| Formula | Space group | Case | Functional | Remark | Result | experiment |
|---|---|---|---|---|---|---|
| NbTaAgLiO6 | R3, No. 146 | - | HSE06 | - | highest Γ-point phonon frequency of the simulation cell 925.6 cm-1; ΔE_mix vs. R3 LiAgTa2O6 and R3 LiAgNb2O6 2.947 meV per atom | - |
| tetragonal SiS2 | - | - | HSE06+BSE | - | n_BSE(589 nm) 2.499 | - |
| GeSi5C6 | R3 | - | DD-r²SCANH | - | computed E_gap 3.54 eV | - |
| PtRhY | Imma, No. 74 | - | MACE-MPA-0 (machine-learned potential) | - | E_f -0.94 eV atom⁻¹ | - |
| PbSi7C2Ge6 | Imm2, No. 44 | +1.6% strain along the [001] axis, no transverse cell relaxation | r2SCAN | - | mean nearest-neighbour distance 2.206 Å; minimum first-shell distance around Si 1.983 Å; d_max from Si to its first coordination shell 2.325 Å | - |
| Pd5Pt | P-6m2, No. 187 | - | PBEsol | - | compression modulus 216 GPa | - |
| Zn3Hg4CdTe8 | P3m1, No. 156 | - | Stillinger-Weber (force field) | - | G_VRH 17.36 GPa; isotropic Young's modulus in the Voigt–Reuss–Hill (VRH) scheme 46.37 GPa; elastic stiffness coefficient c11 75.67 GPa; elastic stiffness coefficient c12 37.21 GPa; elastic stiffness coefficient c13 31.97 GPa; elastic stiffness coefficient c33 70.37 GPa | - |
| Zn2Hg2MgTe5 | R3m, No. 160 | constrained to the CdHg2Zn2Te5 lattice | HSE06 | - | computed direct gap E_g,dir 1.026 eV | - |
| Al4NP2As | Amm2 | - | GFN1-xTB (tight binding) | - | V/N 19.2 Å³ per atom | - |
| half-Heusler SnPdHf | F-43m, No. 216 | -1.2% isotropic strain within the (111) plane | r2SCAN | - | computed E_gap 0.44 eV | - |
| Ti2B | R3m, No. 160 | - | HSE06 | - | D(E) averaged from about 0.2 eV below to about 0.2 eV above E_F 0.461 states/eV per atom | - |
| 3R-CuScO2 | - | - | MACE-MPA-0 (machine-learned potential) | - | V/N 13.1 Å³ per atom | volume 12.75 Å³/atom (diffraction) |
| Ba6Se3TeS2 | C2/m, No. 12 | - | r²SCAN+D4 | without LO-TO splitting | ω_max(Γ) 185 cm-1 | - |
| ZrTi2NbGe2 | P4mm | - | HSE06 | doubtful: it includes the strain energy of another functional's geometry | E_f -0.70 eV atom⁻¹ | - |
| Cd3MgGe2O8 | R-3m, No. 166 | - | PET-OMat-S+D3(BJ) (machine-learned potential) | - | elastic stiffness coefficient c44 55.45 GPa; Poisson's ratio (Voigt–Reuss–Hill average) 0.329; longitudinal sound speed in the polycrystalline material 5.984 km s⁻¹; transverse elastic wave velocity in the polycrystal 3.020 km s⁻¹; Debye temperature (elastic) 437.9 K | - |
| HfCoGe2Si2 | R3m | - | r²SCAN+rVV10 | - | E_f -0.28 eV atom⁻¹ | - |
| Cd2SiS4 | I-42m, No. 121 | - | vdW-DF3-opt1 | - | computed E_gap 2.06 eV | - |
| MgCd2STe2 | P3m1, No. 156 | - | r2SCAN | - | E_f -0.78 eV atom⁻¹ | - |
| GaRuMg | Pmmm, No. 47 | - | SOGGA | without LO-TO splitting | ω_max(Γ) 326 cm-1 | - |
| AuNa3Se2 | R-3c, No. 167 | - | ωB97X | - | computed E_gap 7.35 eV | - |
| Mg2CdS2Se | Cmc21, No. 36 | - | M06 | - | computed direct gap E_g,dir 4.105 eV | - |
| Al2Cr7 | P-3m1, No. 164 | - | r2SCAN | - | compression modulus 226 GPa | - |
| RuCo2VTa2 | C2/m, No. 12 | - | PBEsol | - | D(E) averaged from about 0.2 eV below to about 0.2 eV above E_F 1.040 states/eV per atom; G_VRH 119.5 GPa; isotropic Young's modulus in the Voigt–Reuss–Hill (VRH) scheme 311.7 GPa; Poisson's ratio (Voigt–Reuss–Hill average) 0.304; longitudinal sound speed in the polycrystalline material 5.722 km s⁻¹; transverse elastic wave velocity in the polycrystal 3.035 km s⁻¹ | - |
| AlGa3PAs3 | Pmm2, No. 25 | - | HSE06 | - | computed E_gap 1.83 eV | - |
| Bi2InTe | P-1, No. 2 | - | HISS | - | computed E_gap 0.00 eV | - |
| Sc2TiZn | P4/mmm | - | PBEsol | without LO-TO splitting | ω_max(Γ) 229 cm-1 | - |
| KNaSeS | P3m1, No. 156 | - | SCAN | - | CBM effective mass 0.27 m_0 | - |
| IrRu7 | P-6m2, No. 187 | - | PET-OMAD-S (machine-learned potential) | - | G_VRH 193.9 GPa; isotropic Young's modulus in the Voigt–Reuss–Hill (VRH) scheme 487.2 GPa; elastic stiffness coefficient c11 600.6 GPa; elastic stiffness coefficient c12 180.7 GPa; elastic stiffness coefficient c13 199.6 GPa; elastic stiffness coefficient c33 641.6 GPa | - |
| GaCsBr3 | C2/m, No. 12 | - | r2SCAN | - | static ε_r 5.1 | - |
| Al3P2As | P63mc, No. 186 | - | RS-DDH | - | computed E_gap 2.44 eV | - |
| Zn2MgO3 | P-3m1, No. 164 | - | GLLB-SC | - | computed direct gap E_g,dir 3.791 eV | Zn2MgO3 (alloy, P63mc): band gap 3.99 eV (film, optical transmission) |
| Ta4CN3 | Cmm2, No. 35 | - | PBEsol | - | compression modulus 347 GPa | - |